| Formula | Symmetry | System | Functional | Bulk modulus [GPa] | observed |
|---|---|---|---|---|---|
| LaAgSb2 | P4/nmm | - | PBEsol | 71 | bulk modulus = 67.5 GPa (tetragonal ZrCuSiAs-type, powder, 300 K, synchrotron XRD under pressure) |
| TaNb$_{2}$ | No. 139 | keeping the TaMo$_{2}$ lattice | MACE-MPA-0 (machine-learned potential) | 327 | - |
| D022 TiAl$_{3}$ | - | - | PBEsol | 112 | bulk modulus = 97 GPa (ultrasonic pulse echo) |
| BaCl$_{2}$ | No. 225 | keeping the SrCl$_{2}$ lattice | revPBE+D3 | 51 | unstrained BaCl2 (Pnma): bulk modulus = 47.2 GPa |
| TiMoN$_{2}$ | No. 44 | - | r2SCAN+rVV10 | 342 | - |
| Ca$_{3}$PCl$_{3}$ perovskite | - | - | PBEsol | 44 | - |
| rocksalt YAs | No. 225 | - | PET-OMAD-S (machine-learned potential) | 85 | - |
| Al$_{4}$As$_{3}$N | No. 215 | - | PBEsol | 90 | - |
| LiNbO3-type LiOsO$_{3}$ | - | - | PBEsol | 172 | - |
| InGaPAs | No. 160 | - | LDA | 74 | - |
| B2 CsCl | - | - | AM05 | 17 | bulk modulus = 18.2 GPa (isothermal, zero pressure) |
| Ga$_{2}$PAs | No. 115 | - | PET-OMAD-S (machine-learned potential) | 71 | - |
| cooperite (PtS) | - | at 10 gigapascals | PBEsol | 193 | - |
| CdO | No. 225 | - | PBE | 127 | bulk modulus = 150 GPa (powder, high-pressure X-ray diffraction) |
| ZrTaC$_{2}$ | No. 123 | - | PBEsol | 289 | - |
| β-AgI | P63mc | at 2 GPa | PBEsol | 44 | AgI (B4, P63mc) at ambient pressure: bulk modulus = 24 GPa (295 K) |
| TiSiC$_{2}$ | No. 160 | - | PBEsol | 190 | - |
| Ga$_{2}$AlP$_{2}$Sb | No. 119 | - | LDA | 78 | - |
| GaBPSb | No. 156 | -4.5% uniaxial strain parallel to [0001] | PBEsol | 107 | - |
| In2NP | R3m | - | PET-OMAD-S (machine-learned potential) | 86 | - |
| NbTi$_{3}$N$_{4}$ | No. 65 | - | GFN1-xTB (tight binding) | 241 | - |
| Pb2TeSe | P4/mmm | - | LDA | 54 | - |
| SnSi7 | P-4m2 | - | PBEsol | 84 | - |
| MgGeO2 | R-3m | - | SevenNet-0 (machine-learned potential) | 136 | - |